Calculated properties

With r2SCAN meta-GGA, we obtain for orthorhombic ThCo2Al10 [Cmcm, #63] a heat of formation of -0.34 eV/atom.
With r²SCAN+rVV10, we obtain for tetragonal Ni2MnGa [I4/mmm, #139] a heat of formation of -0.40 eV/atom. Experiment gives Ni2MnGa (Fm-3m) a formation enthalpy of -0.3089 eV/atom (298 K, direct reaction calorimetry).
Calculations on SiSeS [P21/c] with r²SCAN+rVV10 yield a heat of formation of -0.62 eV/atom.
Calculations on hexagonal ZrAuCd [P6_3/mmc, #194] with r2SCAN meta-GGA yield a heat of formation of -0.47 eV/atom.
With r²SCAN+rVV10, we obtain for mu-Ta7Fe6 a heat of formation of -0.10 eV/atom.
Calculations on La5IrSe4 [I4/mmm] with optB86b-vdW yield a heat of formation of -1.76 eV/atom.
With r2SCAN meta-GGA, we obtain for double perovskite La2MgMnO6 a heat of formation of -3.19 eV/atom.
Calculations on tetragonal Pt4B [P4/nmm, #129] with r2SCAN meta-GGA yield a heat of formation of -0.13 eV/atom.
Calculations on tetragonal BaPd2O4 [I4_1/a, #88] with r2SCAN meta-GGA yield a heat of formation of -1.29 eV/atom.
With r²SCAN+rVV10, we obtain for rhombohedral Sc2S3 [R-3, #148] a heat of formation of -2.14 eV/atom. Experimentally, Sc2S3 (Fddd) has a formation enthalpy of -1171.5 kJ/mol (298 K).
Calculations on tetragonal ScPdBC [P4/nmm, #129] with r2SCAN meta-GGA yield a heat of formation of -0.53 eV/atom.
Calculations on Mn2CoGa [Imm2] with r2SCAN meta-GGA yield a heat of formation of -0.24 eV/atom.